DFT results

Crystal, Symmetry, Case, Functional, Remark, Result, experimental value
Ag2CdSiS4, Pmn21, "+2.4% biaxial strain in the (010) plane, other dimensions held", HSE06 hybrid DFT, -, "calculated direct gap E_g,dir 2.119 eV", "unstrained Ag2CdSiS4 (Pmn21): band gap 2.56 eV (powder, diffuse reflectance)"
L12 VNi3, Pm-3m, -, GGA-PBEsol, -, Θ_D (elastic) 514.7 K, -
AgCd2AlSe4, "I-42m, tetragonal", -, r2SCAN meta-GGA, -, lowest optical phonon frequency at Γ (imaginary shown as negative) 33.76 cm⁻¹, -
Zn7S2Te5, "R3m, rhombohedral", -, GGA-PBEsol, without LO-TO splitting, highest optical phonon frequency at Γ 316 cm⁻¹, -
Hf4Pd, "I4/mmm, tetragonal", -, r2SCAN meta-GGA, -, atomic volume 20.7 Å^3/atom, -
HfS, I41md, -, HSE06 hybrid DFT, -, "calculated direct gap E_g,dir 0.434 eV", -
VMnGa, I4mm, -, DFT-LDA, -, N(E) within ~0.2 eV of E_F 1.072 states/eV per atom; average Fermi velocity 2.037 10⁵ m/s, -
CsRb5Cl2Br4, C2/m, -, HSE06 hybrid DFT, -, formation energy per atom -1.98 eV/atom, -
Al5N2PAs2, "R3m, rhombohedral", -, PET-OMAD-S (machine-learned potential), -, Hill-averaged shear modulus G_H 34.33 GPa; Young's modulus E in the Hill approximation 91.79 GPa; elastic tensor component C11 125.5 GPa; elastic tensor component C12 72.96 GPa; elastic tensor component C13 61.02 GPa; elastic tensor component C33 218.9 GPa, -
L21 TiPd2In, -, -, GGA-PBEsol, -, formation energy per atom -0.60 eV/atom, -
GeCl4, I-42m, -, r2SCAN+D3(BJ), -, "calculated direct gap E_g,dir 4.786 eV", -
FePt2Ni, P4/mmm, +1% biaxial strain in the (001) plane, EAM (force field), -, lowest optical phonon frequency at Γ (imaginary shown as negative) 101.8 cm⁻¹, -
MoIr5, Cmmm, at 16 GPa, r2SCAN+SOC, -, N(E) within ~0.2 eV of E_F 0.660 states/eV per atom, -
GaPS3Se, "P1, triclinic", -, r2SCAN meta-GGA, -, maximum zone-centre phonon frequency ω_max of the modelled cell 561.0 cm⁻¹, -
BeCdGe2As4, "I-4, tetragonal", +1% uniaxial strain along [001], HSE06 hybrid DFT, -, mean ε_trans -0.306 %, -
Fe2AlB2, "Cmmm, orthorhombic", -, rMS-RPBEl, -, formation energy per atom -0.39 eV/atom, -
Ba4PBiO, "I4mm, tetragonal", -, r2SCAN meta-GGA, -, formation energy per atom -1.70 eV/atom, -
delta-Al3Ni2, -, +2.25% shear strain between [0001] and [11-20], r2SCAN meta-GGA, -, N(E) within ~0.2 eV of E_F 0.235 states/eV per atom; energy difference ΔE with respect to the unstrained lattice 2.076 meV/atom; τ 2.235 GPa, -
ordered TlAuSe1.5S0.5, "Amm2, orthorhombic", -, r2SCAN meta-GGA, without LO-TO splitting, highest optical phonon frequency at Γ 305 cm⁻¹, -
Al2NP, R3m, -, revTPSS, -, formation energy per atom -0.66 eV/atom, -
Nb2B3, Imm2, -, r2SCAN-L, -, formation energy per atom -0.55 eV/atom, -
W2Al, "I4/mmm, tetragonal", -, HSE06 hybrid DFT, -, lowest optical phonon frequency at Γ (imaginary shown as negative) 133.5 cm⁻¹, -
LaPbSbO6, "P312, trigonal", +2% biaxial strain in the (11-20) plane, PBEsol+D3, -, "calculated direct gap E_g,dir 2.295 eV", -
NaIrS2, "P-3m1, trigonal", -, HISS, -, "calculated direct gap E_g,dir 3.085 eV; reciprocal of the direction-averaged inverse hole effective mass 0.949 m₀; Hill-averaged shear modulus G_H 46.60 GPa; Young's modulus E in the Hill approximation 118.1 GPa; elastic tensor component C11 203.6 GPa; elastic tensor component C12 65.44 GPa", -
Sr4NiPtZn2N2, "I4/mmm, tetragonal", -, PBEsol+DMFT, -, largest long-lived d-shell local moment in the paramagnetic state 0.036 μB; highest instantaneous on-site magnetic moment of the d electrons 0.714 μB; quasiparticle mass enhancement factor m*/m_b 1.008, -
RaS2, "C2/c, monoclinic", +1.6% biaxial strain in the (001) plane, HSE06 hybrid DFT, -, length of lattice vector a 9.651 angstrom; unit-cell parameter b 4.988 angstrom; lattice parameter c 9.244 angstrom; density ρ 4.934 g/cm^3; average nearest-neighbor distance ⟨d_NN⟩ 2.494 angstrom; min. S–1NN distance 2.108 angstrom, -
La2PdCuGe2, "P-6m2, hexagonal", "+2.4% uniaxial strain along [1-100], other dimensions held", GGA-PBEsol, without LO-TO splitting, highest optical phonon frequency at Γ 218 cm⁻¹, -
SnPbGe3Si3, "Pm, monoclinic", +1% biaxial strain in the (001) plane, GGA-PBEsol, -, lowest optical phonon frequency at Γ (imaginary shown as negative) 38.27 cm⁻¹, -
In2AlP2As, "P3m1, trigonal", +0.5% biaxial strain in the (0001) plane, GFN1-xTB (tight binding), -, atomic volume 24.6 Å^3/atom, -
ordered Cd0.2Zn0.8Se0.4Te0.6, "R3m, rhombohedral", -2% uniaxial strain along [1-100], HSE06 hybrid DFT, -, lowest optical phonon frequency at Γ (imaginary shown as negative) 26.77 cm⁻¹, -
Cu2HgSnS2Te2, "Fmm2, orthorhombic", -, r2SCAN meta-GGA, -, formation energy per atom -0.25 eV/atom, -
ordered Hf1.5Ti0.5Rh, "P4mm, tetragonal", -1.5% biaxial strain in the (001) plane, TASK, -, N(E) within ~0.2 eV of E_F 0.547 states/eV per atom, -